WC gives chalcopyrite silver gallium disulfide a volume per atom of 21.3 Å^3/atom. As measured, AgGaS2 (I-42d) has a volume of 21.15 Å³/atom (diffraction).

r2SCAN+D3(BJ) gives C₆HBr₂N₃O₆ [C2] (at 4.5 GPa) a volume per atom of 11.7 Å^3/atom. Experimentally, C6HBr2N3O6 (C2) at ambient pressure has a volume of 14.61 Å³/atom (296 K, diffraction).

DFT-PBEsol predicts that B2 cobalt monosilicide (-0.5% uniaxial strain along [111]) has a volume per atom of 10.4 Å^3/atom.

r2SCAN-L predicts that CrGa [Pm3̄m] has a volume per atom of 14.4 Å^3/atom. Measurements on CrGa (R-3m) find a volume of 13.78 Å³/atom (diffraction).

DFT-PBEsol gives Ba3Sc2Bi4 [C2/m] (+0.75% biaxial strain in the (100) plane) a volume per atom of 37.9 Å^3/atom.

r2SCAN+D3(BJ) gives HfSn3S6Se2 [P3m1] a volume per atom of 23.7 Å^3/atom.

SOGGA gives Mo₄Ni [Fmmm] a volume per atom of 14.3 Å^3/atom.

PET-OMat-S+D3(BJ) (machine-learned potential) predicts that AlIrLiV [F4̄3m] has a volume per atom of 12.9 Å^3/atom.

DFT (r2SCAN) gives Cd₃Se₃Te₂Zn₂ [R3m] a volume per atom of 28.7 Å^3/atom.

rev-vdW-DF2 predicts that AuAgBr5 [C2/m] (-1.6% biaxial strain in the (100) plane) has a volume per atom of 31.1 Å^3/atom.

MACE-MPA-0+D3(BJ) (machine-learned potential) predicts that InF3 [R-3c] (-1% biaxial strain in the (0001) plane) has a volume per atom of 15.2 Å^3/atom. Experiment gives unstrained InF3 (R-3c) a volume of 15.19 Å³/atom (diffraction).

rev-vdW-DF2 predicts that Pb2CoO2Cl2 [I4/mmm] has a volume per atom of 18.1 Å^3/atom.

SCAN+rVV10 gives CaGa2Se2Te2 [Cccm] a volume per atom of 28.2 Å^3/atom.

DFT (LDA) predicts that Sn4TeS7 [P3m1] (+1.5% biaxial strain in the (0001) plane) has a volume per atom of 23.0 Å^3/atom.

hybrid DFT (HSE06) predicts that CsK₂O₂Rh [I4/mmm] (+1% biaxial strain in the (001) plane) has a volume per atom of 24.3 Å^3/atom.

DFT (LDA) predicts that HgPbTe₂ [P6₃mc] has a volume per atom of 38.5 Å^3/atom.